Simulation summary

With LDA, we obtain for rocksalt indium monoantimonide a mean density of states in a window of roughly ±0.2 eV centred on EF of 0.612 states/eV per atom, a mean Fermi velocity ⟨vF⟩ of 10.03 10⁵ m/s, an isotropic shear modulus μ (Hill approximation) of 19.60 GPa, an aggregate Young's modulus Y (VRH) of 53.23 GPa, a C11 of 135.5 GPa and a C12 of 25.71 GPa. As measured, InSb (zincblende, F-43m) has a shear modulus of 24.2 GPa (isotropic polycrystal average) and a Young's modulus of 61.9 GPa (isotropic polycrystal average). With PBE, we obtain for LuAgTa4O12 (P-1, No. 2) a calculated band gap of 2.43 eV. With PBE, we obtain for Re (P63/mmc) (remark: without LO-TO splitting) an ω_max(Γ) of 171 cm⁻¹. With HSE06, we obtain for ordered ScIn0.5Ga0.5O3 (R3, No. 146) a calculated lowest direct bandgap of 5.178 eV. With PBE+D3(BJ), we obtain for ordered In0.5Ga0.5N (P-4m2, No. 115) (+1% uniaxial deformation along [100]) a calculated lowest direct bandgap of 0.196 eV. Experimentally, In0.5Ga0.5N (alloy, wurtzite, P63mc) has a band gap of 1.75 eV (film, 295 K, optical absorption). Calculations on KLaBi (I4/mmm, No. 139) with PBE yield a unit cell dimension a of 5.175 Å, a unit-cell edge length c of 18.83 Å, a density ρ of 5.097 g/cm^3, an average distance from each atom to its closest neighbor of 3.514 Å, a distance from bismuth to the closest atom in its first coordination shell of 3.404 Å and a longest Bi–neighbour distance in the first coordination sphere of 3.869 Å. Calculations on ordered Sc0.5In0.25Al0.25N (Pmmm, No. 47) with PBEsol yield a unit cell dimension a of 3.101 Å, a unit-cell parameter b of 4.463 Å, a unit-cell edge length c of 6.273 Å, a density ρ of 5.503 g/cm^3, an average distance from each atom to its closest neighbor of 2.152 Å and a distance from scandium to the closest atom in its first coordination shell of 2.172 Å. With PBE, we obtain for HfTa3C4 (Pm-3m, No. 221) (using the Ta3NbC4 cell parameters) a mean density of states in a window of roughly ±0.2 eV centred on EF of 0.279 states/eV per atom. Calculations on a sheet of Sb4Se3Te3 (-3% biaxial strain in its plane) with LDA yield a reciprocal of the direction-averaged inverse hole effective mass of 0.197 m_0. With LDA, we obtain for ordered Ba0.5Sr0.5ZrO3 (P4/mmm, No. 123) a cell volume per atom of 14.1 A^3/atom. Calculations on 4H-Ba0.5Sr0.5MnO3 with PBE+U yield a heat of formation of -2.50 eV/atom. Calculations on AlGaO3 (R3c, No. 161) with SCAN yield a reciprocal of the direction-averaged inverse hole effective mass of 1.512 m_0. Calculations on ordered CdSe0.5Te0.5 (P3m1, No. 156) with SevenNet-0 (machine-learned potential) yield a bulk modulus B of 36 GPa. With PBEsol, we obtain for Hf2NbVO8 (Cmm2, No. 35) a longest O–neighbour distance in the first coordination sphere of 2.111 Å. Calculations on ordered Sn0.5Ge0.5 (P3m1, No. 156) with r2SCAN yield a mean density of states in a window of roughly ±0.2 eV centred on EF of 0.085 states/eV per atom. With LDA, we obtain for MgCd2STe2 (Imm2, No. 44) ((100) biaxial strain, ε = +2%) a cell volume per atom of 29.5 A^3/atom. Calculations on ordered Mg0.4Cd0.2Zn0.4O (R3m, No. 160) (+1.5% uniaxial deformation along [0001]) with PBEsol yield an electron band mass of 0.19 m_0. With optB88-vdW, we obtain for Ag2TaNbO6 (R-3) a reciprocal of the direction-averaged inverse hole effective mass of 1.839 m_0. With PET-MAD-S 1.6+D3(BJ) (machine-learned potential), we obtain for ordered Al0.5Sc0.25In0.25N (I-4m2, No. 119) a heat of formation of -1.21 eV/atom. Calculations on Al2B3N5 (R3m, No. 160) with PBE yield a reciprocal of the direction-averaged inverse hole effective mass of 1.096 m_0. With PET-OMAD-S+D3(BJ) (machine-learned potential), we obtain for natrite (disodium carbonate) (+3% (010) biaxial strain, out-of-plane dimension fixed) a strain-induced change in total energy of 6.673 meV/atom and a direction-averaged in-plane stress σip (positive for tension) of 2.924 GPa. With PBEsol, we obtain for HfCo6Ge6 (P6/mmm, No. 191) (+2% uniaxial deformation along [11-20]) a mean density of states in a window of roughly ±0.4 eV centred on EF of 0.715 states/eV per atom, a strain-induced change in total energy of 4.175 meV/atom and an applied uniaxial stress (σ > 0 for tension) of 5.220 GPa. With PBE0, we obtain for CuTaS3 (Pnma) (remark: doubtful: the step to a band edge, which was taken from another method's bands, may not hold here) a calculated lowest direct bandgap of 1.651 eV. In experiments on it, the optical gap is 1.0 eV (roughly, at an unstated temperature, by diffuse reflectance, on a powder). With LAK, we obtain for SiZr2NbO8 (P-4m2, No. 115) a mean density of states in a window of roughly ±0.4 eV centred on EF of 0.223 states/eV per atom. With PBEsol, we obtain for YScAl2N4 (R-3m) a cell volume per atom of 10.5 A^3/atom. With MACE-MPA-0 (machine-learned potential), we obtain for CdMnSe2 (R-3m) (+2.4% biaxial strain in the (0001) plane) a cell volume per atom of 22.7 A^3/atom. With LDA, we obtain for nickeline (nickel monoarsenide) (+1.5% uniaxial deformation along [11-20]) (remark: doubtful) a mean Fermi velocity ⟨vF⟩ of 5.305 10⁵ m/s. Calculations on In2AlAs2Sb (P3m1, No. 156) (under 3 GPa) with B3LYP yield a calculated band gap of 0.62 eV. Calculations on MgCrO2 (R-3m) with LDA (remark: not the ground state) yield a net magnetic moment μ of 0.54 μB per atom. Calculations on zinc-blende HgSe (F-43m) (+2.4% biaxial strain in the (111) plane) with PBEsol+D3(BJ)-ATM yield a frequency of the lowest Γ-point optical mode (negative values denote imaginary frequencies) of 123.9 cm⁻¹. Calculations on AsRuO3 (R3m, No. 160) ((0001) biaxial strain, ε = +0.8%) with LDA yield a strain along the (0001) plane normal of -1.271 %. Calculations on NbWMo2S8 (Pmm2, No. 25) with r2SCAN+D3(BJ) yield a mean density of states in a window of roughly ±0.4 eV centred on EF of 0.211 states/eV per atom.